DFT results

With PET-OMat-S (machine-learned potential), we obtain for AlIn4N6Sc [No. 156] (at 20 GPa) a volume per atom of 13.2 Å³ per atom.
With GGA-PBE, we obtain for Co2NiSi3 [No. 164] a formation energy per atom of -0.38 eV per atom.
With GGA-PBEsol, we obtain for anatase titanium dioxide [No. 141] a volume per atom of 11.3 Å³ per atom. Experiment gives TiO2 (I41/amd) a volume of 12.01 Å³/atom (diffraction).
Calculations on C2TaTi [No. 123] with PET-OMat-S (machine-learned potential) yield a G_VRH of 187.1 GPa, a polycrystalline Young's modulus (Hill) of 459.3 GPa, an elastic constant C11 of 524.1 GPa, an elastic constant C12 of 192.9 GPa, an elastic constant C13 of 123.5 GPa and an elastic constant C33 of 601.2 GPa.
With MACE-MPA-0 (machine-learned potential), we obtain for Ge3Si [C2/m] (+3% uniaxial strain along [001]) (remark: without LO-TO splitting) an ω_max(Γ) of 398 1/cm.
Calculations on SSeZn2 [No. 156] (+3% uniaxial strain along [11-20]) with PET-OMat-S (machine-learned potential) yield a volume per atom of 22.2 Å³ per atom.
With AM05, we obtain for PdNi [P-6m2] (+0.75% biaxial strain in the (10-10) plane) a N(E) within ~0.2 eV of E_F of 1.961 states/eV per atom, a ⟨v_F⟩ of 2.053 10⁵ m/s, a spin polarization around the Fermi energy of -81.26 %, a largest on-site spin moment of 0.817 Bohr magnetons, a strain energy E_s of 1.324 meV atom⁻¹ and an average in-plane stress (tensile positive) of 2.221 GPa.
With r²SCAN, we obtain for Cd4Hg2SSe5 [No. 156] a formation energy per atom of -0.57 eV per atom.